Computed values

Crystal, Symmetry, System, Functional, Remark, Result, observed
In3PAs2, P3m1, "(11-20) surface, 8.5 Å film", PBE, -, calculated band gap 1.16 eV, "bulk In3PAs2 (alloy, F-43m): band gap = 0.7 eV (0 K, transmission edge and photoluminescence)"
Nb4C2PS, P-6m2, "(11-20) surface, 6.6 Å film", PBE, -, work function 4.09 eV, -
Ge2STe(11-20) slab, R3m, film 10.0 angstroms in thickness, LDA, -, ionization energy 4.87 eV, -
VCrAs2, Pmc21, "(010) surface, 18.5 Å film", PBEsol, -, surface energy 2.44 J/m2, -
Si9C8As, R3m, pair in the far arrangement, CHGNet 0.3.0 (machine-learned potential), -, interaction energy of the pair (negative for attraction) -0.414 eV, -
Hf3S5Se, R3, -, r2SCAN+D3(BJ), -, energy of formation -1.84 eV/atom, -
stannite Cu2ZnGeSe4, -, "Hg dopant on a Cu site (Hg_Cu), substituted fraction x = 1/8", PBE, -, lattice constant a 5.730 Å; lattice constant c 11.40 Å; mean distance from the doped site to its 4 nearest neighbours 2.669 Å; change in volume per atom 3.172 %, -
SrCu2Ga, R-3m, -, PBEsol, -, volume 20.5 Å³/atom, volume = 20.96 Å³/atom (diffraction)
K3NaS2O8, P-3m1, -, HSE06@PBE, -, calculated widest gap near the Fermi level 7.434 eV; calculated gap between filled and empty levels 7.434 eV, -
TaMo(010) slab, Cmmm, film 7.0 angstroms in thickness, PBE, -, density of states within about 0.2 eV of the Fermi level 1.020 states/eV per atom, -
HfTa2C3, P-3m1, -, PBEsol, -, lattice constant a 3.171 Å; lattice constant c 15.60 Å, -
Hf2SnSiO8, Cmm2, -, r²SCAN, -, lattice constant a 6.546 Å; lattice constant b 6.588 Å; lattice constant c 6.171 Å, -
Ru3MnO8, C2/m, -, PBE, -, density of states within about 0.4 eV of the Fermi level 0.610 states/eV per atom; spin polarisation near the Fermi level 6.01 %; largest spin moment on one atom 2.281 μB, -
CuSc(010) slab, Cmcm, film 9.9 angstroms in thickness, PBEsol, -, density of states within about 0.2 eV of the Fermi level 0.916 states/eV per atom, -
TiNb7N8, Pmm2, -, r²SCAN, -, density of states within about 0.4 eV of the Fermi level 0.267 states/eV per atom, -
CaZn2Cu3, Cmmm, -, revPBE, doubtful: it includes the strain energy of another functional's geometry, energy of mixing from CaZn5 and CaCu5 in the P6/mmm structure -33.99 meV/atom, -
In2GaSeS3, P3m1, -, r2SCAN+rVV10, doubtful: it includes the strain energy of another functional's geometry, energy of formation -0.65 eV/atom, -
NaH(001) slab, Fm-3m, film 7.2 angstroms in thickness, r²SCAN, doubtful: it includes the strain energy of another functional's geometry, surface energy 0.25 J/m2, -
GaBAs2(11-20) slab, R3m, film 11.2 angstroms in thickness, PET-OMat-S (machine-learned potential), -, surface energy 0.36 J/m2, -
ZrSSe, C2/m, -, LAK, -, calculated smallest direct gap 0.899 eV, -
CdZnTe2(11-20) slab, P3m1, film 6.8 angstroms in thickness, PBE, -, electron affinity 3.57 eV, -
MgCdGa4O8, R3m, -, PBEsol, -, mean electron mass 0.22 m_e, -
In2GaAl2P5, Cm, "neutral In monovacancy (V_In) (site 2 of 2), calculated in a cell of 30 atoms", PBEsol, doubtful, calculated widest gap near the Fermi level 0.702 eV, -
W3Mo, R-3m, "(0001) surface, 4.6 Å film", PBE, -, calculated band gap 0.00 eV, -
Ga3InO6, P1, -, PBEsol, -, density 6.021 g/cm³; mean distance to the nearest neighbour 1.880 Å; mean distance from In to its 4 nearest neighbours 2.139 Å, -
SnSeS, P1, "two-dimensional structure, number of layers: 1", HSE06@PBE, doubtful, ionization energy 6.83 eV, -
Sr2Zr2Ir4Ga, C2/m, "Hf substituting for Zr, 25% Hf", PBEsol, -, density of states within about 0.4 eV of the Fermi level 0.611 states/eV per atom, -
MgZnSe2(10-10) slab, P63mc, film 7.2 angstroms in thickness, PBE+D3(BJ), -, calculated band gap 1.98 eV, -
IrO2, Pa-3, "(110) surface, 6.9 Å film", PBE, -, work function 5.06 eV, -
LiCuAl10O16, P2/m, -, rigid-ion Morse (force field), -, volume 8.5 Å³/atom, -
GeSi2N4, P21/m, "neutral N monovacancy (V_N) (site 3 of 4), 28-atom supercell, elemental reference states", PBEsol, -, defect formation energy 4.63 eV, -
Cu6Zn, R-3m, "(11-20) surface, 5.1 Å film", WC, -, calculated band gap 0.00 eV, -